Calculated properties

Formula & Space group & Case & Theory & Resistivity from phonons at 300 K (in the basal plane) [μΩ cm] & Resistivity from phonons at 300 K (along c) [μΩ cm] & Electron-phonon coupling constant λ & Electrons' mean free path at 300 K [nm] & lab value \\
\hline
Cu2 Pt1 & #164 & - & GGA-PBEsol & 2.678 & 3.091 & 0.132 & 30.95 & - \\
α-Zr & P63/mmc & +2% biaxial strain in the (0001) plane, other dimensions held & GGA-PBEsol & 54.05 & 46.84 & 0.659 & 3.119 & unstrained Zr (P63/mmc): electron–phonon coupling constant 0.41 (empirical value); unstrained Zr (hcp, P63/mmc): resistivity 40 μΩ cm (293 K); unstrained Zr (α, hcp, P63/mmc): resistivity 41 μΩ cm (298 K) \\
TiNbC2 & P4/mmm & - & GGA-PBEsol & 16.77 & 14.69 & 0.522 & 6.360 & - \\
AlB2-type MgB2 & P6/mmm & +1.6% uniaxial strain along [0001] & r²SCAN & 7.012 & 7.171 & 0.699 & 17.44 & unstrained MgB2 (P6/mmm): resistivity 9.6 μΩ cm (polycrystal, 300 K), electron–phonon coupling constant 0.89 (polycrystal, 87.7% dense, by McMillan's formula, McMillan formula with Tc = 39 K) \\
B2 MgLa & Pm-3m & -1% uniaxial strain along [001] & r²SCAN & 59.94 & 62.19 & 0.646 & 2.905 & - \\
PtAg2 & P-3m1 & - & GGA-PBEsol & 2.946 & 3.783 & 0.159 & 36.28 & - \\
C2 Ta1 Zr1 & #141 & - & GGA-PBEsol & 17.09 & 19.96 & 0.544 & 6.229 & - \\
D022 TiAl$_3$ & #139 & - & r²SCAN & 9.359 & 10.16 & 0.170 & 15.88 & TiAl3 (I4/mmm): resistivity 20 μΩ cm (film, approximate value) \\